Relaxed structures from a DFT study of Li on Hf's site in HfO2 (Pca21)

They can include metastable forms and reference structures, such as a clean host or a free molecule. Learned potentials proposed many of the starting structures, and made any amorphous part.

A periodic cell (Hf31LiO64, charge +2, net moment 1 μB), relaxed in DD-RSH-CAM with forces of up to 0.12 eV/Å left:
96
Lattice="10.4923 0 0 5.2462 -10.0601 0 5.2462 0 -10.1175" pbc="T T T"
Hf 15.883 -8.821 -10.111
Hf 18.533 -6.201 -10.076
Hf 8.008 -0.962 -10.106
Hf 13.098 -1.119 -10.017
Hf 13.257 -6.158 -9.937
Hf 15.868 -4.053 -9.926
O 11.711 -7.634 -9.674
O 14.501 -9.839 -8.868
O 11.814 -0.118 -8.854
O 19.629 -9.946 -8.841
O 17.179 -5.224 -8.82
O 11.9 -5.1 -8.782
O 14.513 -4.974 -8.759
O 9.298 -4.801 -8.847
O 6.655 -0.226 -8.788
O 13.976 -2.363 -8.602
O 11.282 -2.735 -8.425
O 8.592 -2.162 -8.362
O 16.487 -7.85 -8.328
O 11.35 -7.74 -8.302
O 8.639 -7.172 -8.323
O 5.978 -2.9 -8.282
O 13.863 -7.249 -8.238
Hf 5.092 -1.123 -7.674
Hf 12.956 -8.95 -7.563
Hf 18.244 -8.873 -7.611
Hf 10.302 -1.172 -7.591
Hf 15.584 -6.282 -7.463
Hf 10.281 -6.099 -7.529
Hf 7.706 -3.785 -7.547
Hf 12.967 -3.817 -7.541
O 11.731 -0.175 -6.378
O 9.113 -9.876 -6.333
O 14.341 -9.885 -6.32
O 6.451 -5.198 -6.291
O 11.679 -5.18 -6.274
O 14.293 -4.876 -6.288
O 9.061 -4.84 -6.292
O 6.452 -0.185 -6.299
O 12.363 -2.818 -5.859
O 4.485 -2.23 -5.923
O 7.162 -7.872 -5.798
O 12.393 -7.888 -5.794
O 9.779 -7.215 -5.807
O 7.15 -2.84 -5.763
O 9.766 -2.194 -5.836
O 15.026 -7.21 -5.705
Hf 15.935 -8.9 -5.094
Hf 5.401 -3.839 -5.07
Hf 13.326 -1.207 -5.133
Hf 10.689 -8.876 -5.049
Hf 8.036 -6.218 -5.03
Hf 13.254 -6.229 -5.032
Hf 10.643 -3.828 -5.013
Hf 8.05 -1.188 -5.026
O 11.915 -0.208 -3.906
O 9.291 -9.923 -3.82
O 14.555 -9.845 -3.809
O 6.661 -5.21 -3.781
O 11.916 -5.221 -3.763
O 9.303 -4.885 -3.757
O 14.52 -4.854 -3.792
O 6.681 -0.197 -3.767
O 6.04 -7.894 -3.264
O 5.974 -2.847 -3.279
O 11.291 -2.821 -3.326
O 3.362 -2.212 -3.331
O 8.692 -2.244 -3.292
O 11.214 -7.885 -3.233
O 8.59 -7.221 -3.229
O 13.842 -7.232 -3.198
Hf 7.756 -9.007 -2.698
Hf 5.107 -6.216 -2.589
Hf 12.972 -3.897 -2.596
Hf 10.437 -1.084 -2.611
Hf 12.964 -8.953 -2.489
Hf 10.307 -6.22 -2.492
Hf 7.719 -3.853 -2.535
Hf 5.075 -1.209 -2.517
O 1.345 -0.047 -1.382
O 9.087 -9.766 -1.274
O 8.969 -0.234 -1.343
O 6.449 -5.312 -1.212
O 11.702 -5.192 -1.218
O 3.814 -4.858 -1.248
O 9.073 -4.753 -1.17
O 6.363 -0.143 -1.239
O 4.483 -7.367 -0.86
O 7.137 -2.822 -0.816
O 12.149 -2.659 -0.785
O 10.756 -2.282 -0.83
O 4.38 -2.2 -0.783
O 12.42 -7.878 -0.72
O 9.619 -7.191 -0.711
Li 5.176 -9.139 -0.076
Hf 5.411 -3.823 -0.01

A periodic cell (Hf31LiO64, charge +3), relaxed in r2SCAN with forces of up to 0.24 eV/Å left:
96
Lattice="10.4923 0 0 5.2462 -10.0601 0 5.2462 0 -10.1175" pbc="T T T"
Hf 8.026 -0.955 -10.114
Hf 18.535 -6.199 -10.005
Hf 13.311 -6.067 -10.005
Hf 13.088 -1.123 -10.015
O 11.418 -7.528 -9.919
Hf 15.887 -4.028 -9.921
O 14.505 -9.83 -8.883
O 11.796 -0.121 -8.857
O 19.606 -9.949 -8.826
O 17.193 -5.212 -8.818
O 11.906 -5.121 -8.793
O 14.529 -4.97 -8.756
O 9.3 -4.781 -8.824
O 6.634 -0.195 -8.823
O 13.958 -2.373 -8.6
O 11.174 -7.737 -8.505
O 13.763 -7.274 -8.354
O 11.261 -2.745 -8.421
O 16.45 -7.842 -8.323
O 5.976 -2.883 -8.269
O 8.573 -2.147 -8.347
O 8.585 -7.151 -8.246
Hf 5.071 -1.126 -7.668
Hf 12.945 -8.954 -7.574
Hf 18.217 -8.881 -7.602
Hf 10.291 -1.166 -7.6
Hf 15.554 -6.286 -7.456
Hf 10.265 -6.071 -7.49
Hf 7.703 -3.772 -7.536
Hf 12.948 -3.817 -7.534
O 11.714 -0.176 -6.381
O 9.102 -9.863 -6.327
O 14.316 -9.874 -6.339
O 6.417 -5.214 -6.299
O 11.659 -5.174 -6.259
O 14.256 -4.892 -6.276
O 9.039 -4.829 -6.271
O 6.435 -0.185 -6.316
O 12.351 -7.847 -5.883
O 12.362 -2.814 -5.856
O 4.487 -2.238 -5.928
O 7.156 -7.878 -5.771
O 9.778 -7.213 -5.781
O 9.773 -2.183 -5.833
O 14.988 -7.239 -5.732
O 7.148 -2.843 -5.746
Hf 15.932 -8.906 -5.094
Hf 5.396 -3.846 -5.074
Hf 13.33 -1.213 -5.132
Hf 10.687 -8.88 -5.046
Hf 8.036 -6.224 -5.02
Hf 13.254 -6.24 -5.007
Hf 10.642 -3.813 -4.998
Hf 8.053 -1.182 -5.033
O 11.915 -0.222 -3.914
O 9.305 -9.927 -3.823
O 14.556 -9.837 -3.814
O 6.655 -5.226 -3.781
O 11.935 -5.227 -3.751
O 14.541 -4.859 -3.776
O 6.689 -0.198 -3.776
O 9.309 -4.878 -3.746
O 5.979 -2.85 -3.283
O 11.302 -2.837 -3.306
O 3.367 -2.222 -3.334
O 8.7 -2.238 -3.302
O 6.04 -7.899 -3.244
O 11.25 -7.871 -3.242
O 8.601 -7.218 -3.211
O 13.887 -7.243 -3.15
Hf 7.761 -9.008 -2.705
Hf 5.157 -6.215 -2.573
Hf 12.991 -3.913 -2.573
Hf 7.722 -3.836 -2.551
Hf 10.443 -1.097 -2.623
Hf 12.985 -8.959 -2.49
Hf 10.335 -6.21 -2.504
Hf 5.079 -1.214 -2.525
O 1.356 -0.04 -1.388
O 9.097 -9.75 -1.277
O 8.985 -0.25 -1.337
O 6.514 -5.287 -1.236
O 11.717 -5.196 -1.205
O 3.853 -4.962 -1.233
O 9.099 -4.697 -1.161
O 6.363 -0.142 -1.247
O 7.128 -2.81 -0.822
O 12.18 -2.65 -0.779
O 10.739 -2.261 -0.828
O 4.362 -2.234 -0.791
O 12.521 -7.9 -0.678
O 9.656 -7.165 -0.717
O 4.914 -7.358 -0.543
Li 5.156 -9.387 -0.096
Hf 10.647 -8.815 -0.001
Hf 5.427 -3.832 -0.005
